DFT results

## CaBi2(O2)(PO4)2 in Fdd2, #43
DFT (r2SCAN) results
a-axis electron effective mass: 0.76 mₑ
electron effective mass along b: 0.87 mₑ
effective mass of electrons along the crystallographic c axis: 2.2 mₑ

## CaCuF4 in Pnc2
r2SCAN+U results
average Bader charge of Ca: 1.70 e
average Bader charge of Cu: 1.45 e
average Bader charge of F: -0.79 e

## ZrAs2O7 in C2/c
DFT (r2SCAN) results
2p-projected electron count per O site in the occupied bands: 4.9
band center ε_2p − E_VBM of occupied O states: -2.11 eV

## CrAmO4 in I41/amd
r2SCAN+U results
net magnetization: 1.17 μB/atom

## Ba2GeSe2S2 in P2_1/m, #11
r2SCAN+rVV10 results
B_0: 34 GPa

## LaCu3In2 in Cmmm, #65
DFT (r2SCAN) results
R at λ = 450 nm: 50 %
R at λ = 550 nm: 57 %
R at λ = 633 nm: 63 %
R at λ = 650 nm: 64 %

## CrPd5 in P-62m, #189
DFT (r2SCAN) results
ΔE_f: -0.07 eV/atom

## Sb in I4_1/amd, #141
r2SCAN+rVV10 results
V/N: 28.6 Å³/atom
experimental value: Sb (R-3m): volume = 30.14 Å³/atom (diffraction)